DFT results

| crystal | space group | case | lab value | functional | remark | result |
|---|---|---|---|---|---|---|
| alpha-SnS | - | Re substituting for Sn, 1 in 16 | undoped SnS (Pnma): band gap = 1.1 eV | B1WC | doubtful | theoretical widest gap in the density of states around E$_{F}$ 0.756 eV; theoretical E$_{LUMO}$ − E$_{HOMO}$ 0.756 eV |
| tetragonal LaCu$_{2}$GaSn | P4/nmm | - | - | GGA-PBEsol | - | lowest Γ-point phonon frequency excluding acoustic modes (imaginary reported as negative) 17.42 cm⁻¹ |
| LaY5Bi6 | C2/m | Ge substituting for Bi (site 2 of 2), 1 in 18 | - | r2SCAN+D3(BJ)-ATM | - | density of states within about 0.4 eV of the Fermi energy 0.161 states/eV per atom |
| tetragonal GeSe$_{2}$ | I$\bar{4}$2d | Si substitutional on Ge (SiGe), 1 out of 16 | - | LDA | doubtful: it includes the strain energy of another functional's geometry | substitutional energy -0.56 eV |
| tetragonal Ba$_{3}$Ni$_{2}$O$_{6}$ | I4/mmm | (101) facet, 7.6 Å slab | - | MACE-MPA-0 (machine-learned potential) | - | surface energy γ 0.64 J m⁻² |
| Hf4SnC2Se | P-6m2 | (11-20) surface, 6.7 Å film | - | GGA-PBEsol | - | workfunction 3.68 eV |
| Ca2IrRh3 | R-3m | - | - | mBEEF | - | density of states within about 0.4 eV of the Fermi energy 0.960 states/eV per atom |
| monoclinic Bi$_{3}$SeS$_{3}$ | P2$_{1}$/m | - | - | HSE06 | - | density of states within about 0.4 eV of the Fermi energy 0.209 states/eV per atom |
| Ag3Sn | - | (100) film, about 9 Å thick ({11-20} on the underlying hexagonal axes) | - | r²SCAN | - | workfunction 4.28 eV |
| tetragonal RhAg$_{8}$ | I4/mmm | neutral Ag-site vacancy (VAg) (next to 11 Ag and 1 Rh), 27-atom simulation cell, Rh-rich chemical potentials | - | PET-OMat-S (machine-learned potential) | - | formation energy 0.94 eV |
| monoclinic Pd$_{4}$Au$_{3}$Sn$_{2}$ | C2/m | (010) facet, 6.2 Å slab | - | GGA-PBEsol | - | workfunction 4.77 eV |
| Cu2ZrSSeTe | C2/m | (001) surface, 21.1 Å film | - | HSE06 | - | electron affinity (EA) 3.68 eV |
| tetragonal Pd$_{5}$PtPb$_{14}$ | I4mm | - | - | PET-OMAD-S (machine-learned potential) | - | elastic-constant Debye temperature T$_{D}$ 116.8 K |
| SrGe2 | Pnma | neutral Sr vacancy (11-fold site), 24-atom cell, Ge-rich | - | HSE06 | - | formation energy 2.57 eV |
| Ca2CdSbBi | Cmc21 | - | - | PET-OMat-S (machine-learned potential) | - | formation enthalpy -0.71 eV atom⁻¹ |
| rhombohedral Ir$_{4}$Ni | R$\bar{3}$m | (10$\bar{1}$1) facet, 9.3 Å slab | - | SCAN+rVV10 | - | density of states within about 0.2 eV of the Fermi energy 1.295 states/eV per atom |
| tetragonal CaZn$_{3}$Ga | I4mm | Sn substitutional on Ga (SnGa), 1 out of 5 | - | r²SCAN | - | density of states within about 0.4 eV of the Fermi energy 0.367 states/eV per atom |
| hexagonal ScCoGe | P$\bar{6}$2m | - | - | LDA | doubtful: it includes the strain energy of another functional's geometry | formation enthalpy -0.74 eV atom⁻¹ |
| CaGeO3 perovskite | Pnma | As substituting for Ge, 1 in 8 | - | WC | doubtful: it includes the strain energy of another functional's geometry | substitutional energy 2.44 eV |
| hexagonal BaCuSn | P$\bar{6}$m2 | Co substitutional on Cu (CoCu), 1 out of 8 | - | MACE-MPA-0 (machine-learned potential) | - | substitutional energy 0.62 eV |
| HfTiPt$_{2}$Se$_{8}$ | - | Nb substitutional on Pt (NbPt) (site 1 of 2) in a sheet, 1 out of 4 | - | GGA-PBEsol | - | net magnetic moment of the simulation cell (spin only) 1 μ_B; largest local spin magnetic moment μ$_{spin}$ 0.312 μ_B |
| tetragonal BaIr$_{4}$Si$_{4}$ | I4/m | Sb substitutional on Si (SbSi), 1 out of 12 | - | MS-PBEl | - | density of states within about 0.4 eV of the Fermi energy 0.287 states/eV per atom |
| Hf4NbS10 | C2/m | Cl substituting for S (site 3 of 5), 1 in 30 | - | rVV10 | doubtful: the cell isn't fully relaxed | substitutional energy -0.44 eV |
| triclinic AuCuSn$_{3}$ | P$\bar{1}$ | neutral Cu antisite on the Au site (CuAu), 30-atom supercell, elemental reference states | - | GGA-PBEsol | - | formation energy 0.53 eV |
| tetragonal K$_{2}$OsO$_{2}$Cl$_{4}$ | I4/mmm | - | volume = 23.76 Å³/atom (diffraction) | r²SCAN | - | volume 23.7 Å3/atom |
| BaRuCoO5 | C2/c | (110) surface, 10.4 Å film | - | HSE06 | doubtful: this k-mesh is coarse for a metal | valence band maximum below the vacuum level 5.20 eV |
| monoclinic W$_{3}$GaAl$_{3}$Ge$_{2}$ | C2 | neutral Al-site vacancy (VAl) (next to 3 Ga, 2 Ge and 5 W), 27-site supercell | - | r2SCAN+D3(BJ)+SOC | - | density of states within about 0.4 eV of the Fermi energy 0.282 states/eV per atom |
| tetragonal Sr$_{2}$ZnGa$_{3}$Al$_{4}$ | P$\bar{4}$m2 | Au substitutional on Ga (AuGa) (4-fold site), 1 out of 12 | - | optB86b-vdW | - | density of states within about 0.4 eV of the Fermi energy 0.273 states/eV per atom |
| rutile MgF$_{2}$ | P4$_{2}$/mnm | (101) facet, 12.8 Å slab | bulk MgF2 (P42/mnm): band gap = 12.4 eV (reflectance) | HSE06 | - | theoretical energy band gap 8.26 eV |
| Mo5Se8Te2 | - | neutral Te-on-Se antisite (site 4 of 8) in a sheet, 30-atom cell | - | HSE06@PBE | - | theoretical widest gap in the density of states around E$_{F}$ 1.789 eV; theoretical E$_{LUMO}$ − E$_{HOMO}$ 1.789 eV |
| tetragonal Ga$_{2}$SnBi$_{2}$ | I4/mmm | Pb substitutional on Sn (PbSn), 1 out of 5 | - | HSE06 | - | density of states within about 0.4 eV of the Fermi energy 0.480 states/eV per atom |
| monoclinic MgCrO$_{4}$ | C2/m | neutral O-site vacancy (VO) (site 2 of 5), 24-site supercell | - | PBEsol+SOC | - | net magnetic moment of the simulation cell (spin only) 1.998 μ_B; largest local spin magnetic moment μ$_{spin}$ 1.810 μ_B; largest absolute orbital contribution to an atom's magnetic moment 0.010 μ_B |